Calculated properties

| formula | space group | method | result | experimental value |
|---|---|---|---|---|
| Ti3SiC2 | P63/mmc | revPBE | lattice constant a 3.087 Å; lattice constant c 17.809 Å | a = 3.068, c = 17.67 Å (Ti3SiC2 type) |
| Sn$_{2}$ZnNa$_{2}$S$_{6}$ | Fdd2 | vdW-DF3-opt2 | lattice constant a 13.029 Å; lattice constant b 23.512 Å; lattice constant c 7.235 Å | a = 12.951, b = 23.58, c = 7.285 Å (293 K, diffraction, on the paper's own axes) |
| szomolnokite (FeSO4·H2O) | C2/c | PBE0 | lattice constant a 6.928 Å; lattice constant b 7.788 Å; lattice constant c 7.696 Å; cell angle β 115.37 degrees | a = 7.04, b = 7.576, c = 7.745 Å (single crystal, 113 K, single-crystal XRD, on the paper's own axes) |
| Pb5S2I6 | C2/m | HSEsol | lattice constant a 14.402 Å; lattice constant b 4.415 Å; lattice constant c 14.570 Å; cell angle β 98.24 degrees | a = 14.338, b = 4.437, c = 14.552 Å (single crystal, single-crystal X-ray diffraction, on the paper's own axes) |
| HoAu3 | Pmmn | optB88-vdW | lattice constant a 5.028 Å; lattice constant b 6.184 Å; lattice constant c 5.122 Å | a = 4.966, b = 6.06, c = 5.086 Å (diffraction, on the paper's own axes) |
| InSb$_{2}$Se$_{4}$Br | C2/m | r2SCANh | lattice constant a 21.317 Å; lattice constant b 4.009 Å; lattice constant c 12.347 Å; cell angle β 119.45 degrees | a = 20.772, b = 4.002, c = 11.939 Å (293 K, X-ray diffraction, on the paper's own axes) |
| rutile stannic oxide | P4$_{2}$/mnm | PBEsol | lattice constant a 4.769 Å; lattice constant c 3.212 Å | a = 4.737, c = 3.185 Å (tetragonal) |
| C14 ZrAl2 | P63/mmc | BLYP | lattice constant a 5.342 Å; lattice constant c 8.864 Å | a = 5.284, c = 8.75 Å (295 K, powder X-ray diffraction) |
| ZnB12O14(OH)10 | P21/c | PBE+D3 | lattice constant a 11.553 Å; lattice constant b 8.599 Å; lattice constant c 8.708 Å; cell angle β 102.26 degrees | - |
| CeAl2 | Fd-3m | BEEF-vdW | lattice constant a 7.992 Å | a = 8.06 Å (C15 (Cu2Mg type), diffraction) |
| Hg7InS6Cl5 | P-1 | r2SCANh | lattice constant a 7.484 Å; lattice constant b 10.659 Å; lattice constant c 13.905 Å; cell angle α 109.58 degrees; cell angle β 105.74 degrees; cell angle γ 93.12 degrees | - |
| bismuth selenide iodide | Pnma | rVV10 | lattice constant a 8.844 Å; lattice constant b 4.295 Å; lattice constant c 10.822 Å | a = 8.707, b = 4.22, c = 10.584 Å (on the paper's own axes) |
| molybdenum(II) iodide | Cmce | vdW-DF-cx | lattice constant a 15.751 Å; lattice constant b 12.546 Å; lattice constant c 12.530 Å | a = 15.803, b = 12.562, c = 12.562 Å (diffraction, on the paper's own axes) |
| Ga$_{3}$Co | P4$_{2}$/mnm | vdW-DF-cx | lattice constant a 6.193 Å; lattice constant c 6.388 Å | a = 6.23, c = 6.431 Å |
| ytterbium hexaboride | Pm$\bar{3}$m | PBE | lattice constant a 4.121 Å | a = 4.13 Å (D2_1 (CaB6 type)) |
| PbCsI$_{2}$Br | Pnma | r2SCAN | lattice constant a 9.027 Å; lattice constant b 11.706 Å; lattice constant c 8.708 Å | - |
| orthorhombic molybdenum hemicarbide | - | PBE+D3 | lattice constant a 4.707 Å; lattice constant b 6.011 Å; lattice constant c 5.180 Å | a = 4.737, b = 6.032, c = 5.202 Å (powder XRD, on the paper's own axes) |
| Mg2Si | Fm-3m | r2SCAN | lattice constant a 6.327 Å | a = 6.39 Å (fluorite, X-ray powder diffraction) |
| bismuth oxyselenide | I4/mmm | HSE06 | lattice constant a 3.876 Å; lattice constant c 12.243 Å | a = 3.88, c = 12.16 Å (tetragonal layered) |
| rock-salt TiC | Fm-3m | HSE06 | lattice constant a 4.303 Å | a = 4.329 Å (NaCl (B1) type, stoichiometric composition) |
| beta-magnesium molybdate | - | PBE | lattice constant a 10.408 Å; lattice constant b 9.425 Å; lattice constant c 7.098 Å; cell angle β 106.40 degrees | - |
| Pb$_{7}$O$_{7}$BBr$_{3}$ | C2/c | HSEsol | lattice constant a 16.186 Å; lattice constant b 8.841 Å; lattice constant c 21.262 Å; cell angle β 98.03 degrees | - |
| lanthanum tetraboride | P4/mbm | rVV10 | lattice constant a 7.335 Å; lattice constant c 4.204 Å | a = 7.324, c = 4.181 Å (UB4 type, powder, 298 K, X-ray diffraction) |
| iridium trisilicide | P6$_{3}$mc | r2SCAN+rVV10 | lattice constant a 4.723 Å; lattice constant c 6.352 Å | a = 4.354, c = 6.628 Å (hexagonal IrSi3 type, powder) |
| Fe$_{4}$CaSb$_{12}$ skutterudite | - | PBE0 | lattice constant a 9.247 Å | a = 9.156 Å (powder X-ray diffraction) |
| CABB double perovskite | - | rVV10 | lattice constant a 11.375 Å | a = 11.29 Å (293 K, powder X-ray diffraction) |
| AgI | F-43m | r2SCAN | lattice constant a 6.576 Å | a = 6.47 Å (cF8) |
| β-germanium(IV) sulfide | P2$_{1}$/c | BEEF-vdW | lattice constant a 6.899 Å; lattice constant b 16.546 Å; lattice constant c 12.258 Å; cell angle β 91.22 degrees | a = 6.695, b = 16.037, c = 11.423 Å (monoclinic layered, single crystal, 300 K, single-crystal X-ray diffraction, on the paper's own axes) |
| Bi12GeO20 | I23 | HSEsol | lattice constant a 10.074 Å | a = 10.146 Å (body-centred cubic) |
| Cr$_{2}$Ca$_{3}$Si$_{3}$O$_{12}$ garnet | - | r2SCAN | lattice constant a 12.002 Å | a = 11.999 Å (garnet, 299 K, X-ray diffraction) |
| rock-salt caesium hydride | Fm$\bar{3}$m | BLYP | lattice constant a 6.596 Å | a = 6.39 Å (powder, 300 K) |
| hexagonal MnPtGa | P63/mmc | PBE+D3 | lattice constant a 4.305 Å; lattice constant c 5.423 Å | a = 4.331, c = 5.574 Å (300 K, neutron powder diffraction) |